First-principles data

Sc6Cu23 (Fm-3m) by DFT-r2SCAN => volume per atom 13.8 Å³/atom
Ba4B11O20F (No. 36) by DFT-r2SCAN => volume per atom 12.1 Å³/atom [experiment: volume = 12.04 Å³/atom (296 K, diffraction)]